DFT results

DFT (r2SCAN) gives alpha-gadolinium metaborate a shear elastic modulus of 45.1 GPa, a Young's modulus of elasticity of 122 GPa, a transverse contraction ratio of 0.35, a volumetric mass density of 4.84 g/cm^3, a bulk modulus −V(∂P/∂V) of 123 GPa and an elastic anisotropy (universal index) of 13. DFT (r2SCAN) gives BaCaCuF7 (P21/c, no. 14) a shear elastic modulus of 24.5 GPa, a Young's modulus of elasticity of 64.7 GPa, a transverse contraction ratio of 0.32, a volumetric mass density of 4.45 g/cm^3, a bulk modulus −V(∂P/∂V) of 58.9 GPa and an elastic anisotropy (universal index) of 0.83. r²SCAN+rVV10 gives C11H10ClCuN3O2 (P-1) a shear elastic modulus of 7.4 GPa, a Young's modulus of elasticity of 19.2 GPa, a transverse contraction ratio of 0.31, a volumetric mass density of 1.90 g/cm^3, a bulk modulus −V(∂P/∂V) of 14.9 GPa and an elastic anisotropy (universal index) of 4.9. DFT (r2SCAN) predicts that NdMgNi4H4 (Pmn21, no. 31) has a shear elastic modulus of 52.0 GPa, a Young's modulus of elasticity of 136 GPa, a transverse contraction ratio of 0.31, a volumetric mass density of 6.74 g/cm^3, a bulk modulus −V(∂P/∂V) of 119 GPa and an elastic anisotropy (universal index) of 0.23. r²SCAN+rVV10 predicts that La4N2Te2Se (C2/m, no. 12) has a shear elastic modulus of 27.5 GPa, a Young's modulus of elasticity of 70.4 GPa, a transverse contraction ratio of 0.28, a volumetric mass density of 6.21 g/cm^3, a bulk modulus −V(∂P/∂V) of 52.5 GPa and an elastic anisotropy (universal index) of 0.71. DFT (r2SCAN) gives ScRhIn4Ga (P4/mmm, no. 123) a shear elastic modulus of 37.6 GPa, a Young's modulus of elasticity of 98.3 GPa, a transverse contraction ratio of 0.31, a volumetric mass density of 7.70 g/cm^3, a bulk modulus −V(∂P/∂V) of 84.8 GPa and an elastic anisotropy (universal index) of 0.33. r²SCAN+rVV10 gives Rb2(O2)Br (C2/m, no. 12) a shear elastic modulus of 6.8 GPa, a Young's modulus of elasticity of 18.4 GPa, a transverse contraction ratio of 0.34, a volumetric mass density of 3.37 g/cm^3, a bulk modulus −V(∂P/∂V) of 19.1 GPa and an elastic anisotropy (universal index) of 2.2. DFT (r2SCAN) gives BaCaGe (P4/nmm, no. 129) a shear elastic modulus of 17.2 GPa, a Young's modulus of elasticity of 43.7 GPa, a transverse contraction ratio of 0.27, a volumetric mass density of 4.06 g/cm^3, a bulk modulus −V(∂P/∂V) of 31.3 GPa and an elastic anisotropy (universal index) of 0.66. r²SCAN+U gives Pb3FeF9·H2O (P-1) a shear elastic modulus of 21.0 GPa, a Young's modulus of elasticity of 55.5 GPa, a transverse contraction ratio of 0.32, a volumetric mass density of 6.72 g/cm^3, a bulk modulus −V(∂P/∂V) of 51.1 GPa and an elastic anisotropy (universal index) of 0.74. DFT (r2SCAN) gives Tb2Fe3Si5 (P4/mnc) a shear elastic modulus of 107 GPa, a Young's modulus of elasticity of 256 GPa, a transverse contraction ratio of 0.20, a volumetric mass density of 7.09 g/cm^3, a bulk modulus −V(∂P/∂V) of 139 GPa and an elastic anisotropy (universal index) of 0.14. r²SCAN+rVV10 predicts that RhSb3S8 (R-3m) has a shear elastic modulus of 23.0 GPa, a Young's modulus of elasticity of 57.8 GPa, a transverse contraction ratio of 0.25, a volumetric mass density of 4.57 g/cm^3, a bulk modulus −V(∂P/∂V) of 31.5 GPa and an elastic anisotropy (universal index) of 2.3. DFT (r2SCAN) predicts that CoRh6Ir (P4/mmm, no. 123) has a shear elastic modulus of 159 GPa, a Young's modulus of elasticity of 399 GPa, a transverse contraction ratio of 0.26, a volumetric mass density of 13.3 g/cm^3, a bulk modulus −V(∂P/∂V) of 275 GPa and an elastic anisotropy (universal index) of 0.37. r²SCAN+rVV10 gives double perovskite Cs2NaSmCl6 a shear elastic modulus of 13.5 GPa, a Young's modulus of elasticity of 34.1 GPa, a transverse contraction ratio of 0.26, a volumetric mass density of 3.49 g/cm^3, a bulk modulus −V(∂P/∂V) of 24.0 GPa and an elastic anisotropy (universal index) of 0.52. DFT (r2SCAN) gives MgZrS3 (P21/m, no. 11) a shear elastic modulus of 28.1 GPa, a Young's modulus of elasticity of 71.5 GPa, a transverse contraction ratio of 0.27, a volumetric mass density of 3.27 g/cm^3, a bulk modulus −V(∂P/∂V) of 50.1 GPa and an elastic anisotropy (universal index) of 1.1. DFT (r2SCAN) gives rock-salt terbium(III) nitride a shear elastic modulus of 129 GPa, a Young's modulus of elasticity of 310 GPa, a transverse contraction ratio of 0.20, a volumetric mass density of 9.61 g/cm^3, a bulk modulus −V(∂P/∂V) of 171 GPa and an elastic anisotropy (universal index) of 0.01. Experiment gives it a density of 9.55 g/cm³ (cubic, 298 K) and a bulk modulus of 176 GPa (high-pressure X-ray powder diffraction to 43 GPa). DFT (r2SCAN) gives CuSb2S4 (Fd-3m, no. 227) a shear elastic modulus of 26.2 GPa, a Young's modulus of elasticity of 70.1 GPa, a transverse contraction ratio of 0.34, a volumetric mass density of 4.64 g/cm^3, a bulk modulus −V(∂P/∂V) of 72.0 GPa and an elastic anisotropy (universal index) of 0.16. DFT (r2SCAN) predicts that monoclinic copper oxoselenite has a shear elastic modulus of 29.5 GPa, a Young's modulus of elasticity of 76.0 GPa, a transverse contraction ratio of 0.29, a volumetric mass density of 5.08 g/cm^3, a bulk modulus −V(∂P/∂V) of 58.0 GPa and an elastic anisotropy (universal index) of 0.51. In the lab, Cu2O(SeO3) (cubic, P213) shows a bulk modulus of 74.8 GPa (quoted from earlier high-pressure experiment). DFT (r2SCAN) gives Y2Ni3PdAs4 (P-4m2, no. 115) a shear elastic modulus of 43.1 GPa, a Young's modulus of elasticity of 117 GPa, a transverse contraction ratio of 0.35, a volumetric mass density of 7.62 g/cm^3, a bulk modulus −V(∂P/∂V) of 131 GPa and an elastic anisotropy (universal index) of 0.13. DFT (r2SCAN) gives BiZnVO5 (P21/c, no. 14) a shear elastic modulus of 33.9 GPa, a Young's modulus of elasticity of 88.1 GPa, a transverse contraction ratio of 0.30, a volumetric mass density of 6.03 g/cm^3, a bulk modulus −V(∂P/∂V) of 72.6 GPa and an elastic anisotropy (universal index) of 0.30. r²SCAN+rVV10 gives Y2OTe2 (Ibam, no. 72) a shear elastic modulus of 29.0 GPa, a Young's modulus of elasticity of 76.6 GPa, a transverse contraction ratio of 0.32, a volumetric mass density of 6.01 g/cm^3, a bulk modulus −V(∂P/∂V) of 69.7 GPa and an elastic anisotropy (universal index) of 1.5. r²SCAN+U gives Zn2Ni3SbO8 (R-3m, no. 166) a shear elastic modulus of 69.8 GPa, a Young's modulus of elasticity of 185 GPa, a transverse contraction ratio of 0.32, a volumetric mass density of 6.15 g/cm^3, a bulk modulus −V(∂P/∂V) of 173 GPa and an elastic anisotropy (universal index) of 0.56. DFT (r2SCAN) predicts that DyAsSe (Pnma, no. 62) has a shear elastic modulus of 54.3 GPa, a Young's modulus of elasticity of 133 GPa, a transverse contraction ratio of 0.23, a volumetric mass density of 7.88 g/cm^3, a bulk modulus −V(∂P/∂V) of 81.3 GPa and an elastic anisotropy (universal index) of 0.38. DFT (r2SCAN) predicts that SrRuF6 (P-1) has a shear elastic modulus of 25.7 GPa, a Young's modulus of elasticity of 66.1 GPa, a transverse contraction ratio of 0.29, a volumetric mass density of 4.89 g/cm^3, a bulk modulus −V(∂P/∂V) of 50.7 GPa and an elastic anisotropy (universal index) of 0.47. DFT (r2SCAN) gives La2NSeF (C2/m) a shear elastic modulus of 30.3 GPa, a Young's modulus of elasticity of 78.3 GPa, a transverse contraction ratio of 0.29, a volumetric mass density of 5.85 g/cm^3, a bulk modulus −V(∂P/∂V) of 59.7 GPa and an elastic anisotropy (universal index) of 1.5. DFT (r2SCAN) gives HfPd4Al3 (R-3m, no. 166) a shear elastic modulus of 37.0 GPa, a Young's modulus of elasticity of 103 GPa, a transverse contraction ratio of 0.40, a volumetric mass density of 9.30 g/cm^3, a bulk modulus −V(∂P/∂V) of 167 GPa and an elastic anisotropy (universal index) of 2.4. r²SCAN+rVV10 predicts that Ba2PdGe (R3m, no. 160) has a shear elastic modulus of 6.0 GPa, a Young's modulus of elasticity of 16.1 GPa, a transverse contraction ratio of 0.35, a volumetric mass density of 4.90 g/cm^3, a bulk modulus −V(∂P/∂V) of 15.7 GPa and an elastic anisotropy (universal index) of 9.5. r²SCAN+U gives MgMn2V2O8 (Amm2) a shear elastic modulus of 42.0 GPa, a Young's modulus of elasticity of 111 GPa, a transverse contraction ratio of 0.32, a volumetric mass density of 3.74 g/cm^3, a bulk modulus −V(∂P/∂V) of 102 GPa and an elastic anisotropy (universal index) of 0.29. DFT (r2SCAN) gives Ca5Si2P (I4/mcm, no. 140) a shear elastic modulus of 33.8 GPa, a Young's modulus of elasticity of 81.4 GPa, a transverse contraction ratio of 0.20, a volumetric mass density of 2.32 g/cm^3, a bulk modulus −V(∂P/∂V) of 45.0 GPa and an elastic anisotropy (universal index) of 0.27. DFT (r2SCAN) predicts that TeSO4 (Cc, no. 9) has a shear elastic modulus of 19.2 GPa, a Young's modulus of elasticity of 45.9 GPa, a transverse contraction ratio of 0.20, a volumetric mass density of 4.10 g/cm^3, a bulk modulus −V(∂P/∂V) of 24.4 GPa and an elastic anisotropy (universal index) of 3.0. DFT (r2SCAN) predicts that Hf4AlSnN2 (P-6m2) has a shear elastic modulus of 104 GPa, a Young's modulus of elasticity of 257 GPa, a transverse contraction ratio of 0.24, a volumetric mass density of 11.5 g/cm^3, a bulk modulus −V(∂P/∂V) of 165 GPa and an elastic anisotropy (universal index) of 0.09. DFT (r2SCAN) predicts that Sc2Ga2Te (R-3m, no. 166) has a shear elastic modulus of 51.3 GPa, a Young's modulus of elasticity of 126 GPa, a transverse contraction ratio of 0.22, a volumetric mass density of 5.55 g/cm^3, a bulk modulus −V(∂P/∂V) of 74.6 GPa and an elastic anisotropy (universal index) of 0.53. DFT (r2SCAN) predicts that NiPt (Pmmn, no. 59) has a shear elastic modulus of 76.0 GPa, a Young's modulus of elasticity of 205 GPa, a transverse contraction ratio of 0.35, a volumetric mass density of 15.9 g/cm^3, a bulk modulus −V(∂P/∂V) of 230 GPa and an elastic anisotropy (universal index) of 0.63.